HSE06@PBE predicts that orthorhombic Mg2Cd2SSeTe2 (#25) ((001) biaxial strain, ε = -1%) has a computed Eg of 1.84 eV.
DFT-PBE gives monoclinic Cu2CdHfO4 (#12) (+3% (001) biaxial strain, out-of-plane dimension fixed) a mean nearest-neighbour distance of 1.978 Å, a min. Hf–1NN distance of 2.105 Å and a longest Hf–neighbour distance in the first coordination sphere of 2.166 Å.
DFT-PBEsol predicts that 3C-silver has a c44 of 53.60 GPa, an intraband plasma frequency ωp (isotropic average) of 9.207 eV, an orientationally averaged ρλ figure of merit of 8.339 10⁻¹⁶ Ω m², a Poisson's ratio (Voigt–Reuss–Hill average) of 0.367, a longitudinal wave speed cL in a polycrystal of 3.943 km s⁻¹ and a transverse wave speed cT in a polycrystalline solid of 1.808 km s⁻¹. As measured, Ag (Fm-3m) has a C44 of 46 GPa (single crystal, 300 K), a plasma energy of 9.17 eV (Drude fit to measured dielectric function), a Poisson's ratio of 0.367 (isotropic), a longitudinal speed of sound of 3.6 km/s (isotropic) and a transverse speed of sound of 1.61 km/s (polycrystal, 295 K).
rev-vdW-DF2 predicts that trigonal Ge2SbGaTe5 (#156) ((0001) biaxial strain, ε = +2.4%) has a unit-cell edge length a of 4.296 Å, a lattice parameter c of 16.28 Å, a density of 6.221 g/cm^3, a mean nearest-neighbour distance of 2.953 Å, a min. Sb–1NN distance of 3.021 Å and a longest Sb–neighbour distance in the first coordination sphere of 3.210 Å.
PBE+D4 gives trigonal ordered InP0.5As0.5 (#156) a lowest Γ-point phonon frequency excluding acoustic modes (imaginary reported as negative) of 41.39 1/cm.
DFT-r2SCAN gives SbAs (R3m) (+1.5% shear strain between [11-20] and [0001]) a lowest Γ-point phonon frequency excluding acoustic modes (imaginary reported as negative) of 139.6 1/cm.
PET-OMat-S (machine-learned potential) gives TaGeC2 (P3m1) a formation energy of 0.23 eV atom⁻¹.
WC gives hexagonal ZrNiCu (#189) a density of states within about 0.2 eV of the Fermi energy of 0.725 states/eV per atom.
DFT-PBEsol predicts that tetragonal TaOsInZn (#99) (at 8 GPa) has a density of states within about 0.2 eV of the Fermi energy of 0.640 states/eV per atom and a ⟨vF⟩ of 4.395 10⁵ m/s.
CHGNet 0.3.0 (machine-learned potential) gives trigonal MnZnAsF (#156) (at 6 GPa) a mean atomic volume of 18.0 Å³/atom.
MACE-MPA-0 (machine-learned potential) predicts that orthorhombic Ta3Ru2Rh2Co5 (#25) has a compression modulus of 261 GPa.
DFT-r2SCAN predicts that monoclinic ordered CdS0.75Se0.25 (#12) ((001) biaxial strain, ε = -0.5%) has a unit-cell edge length a of 12.88 Å, a b-axis lattice constant of 3.883 Å, a lattice parameter c of 6.791 Å, a density of 6.206 g/cm^3, a mean nearest-neighbour distance of 2.720 Å and a min. Se–1NN distance of 2.804 Å.
revPBE gives rocksalt rubidium bromide (#225) a mean atomic volume of 47.0 Å³/atom. Experiment gives RbBr (Fm-3m) a volume of 40.65 Å³/atom (diffraction).
DFT-r2SCAN gives hexagonal Ag2CuSn (#187) (fixed Pd2CuSn cell) a computed Eg of 0.00 eV.
DFT-PBE predicts that tetragonal Hf3NbO8 (#121) has a mean atomic volume of 11.3 Å³/atom.
rev-vdW-DF2 predicts that orthorhombic FeNiSSe (#25) ((001) biaxial strain, ε = -2%) has a net magnetic moment μ of 0.00 μB per atom.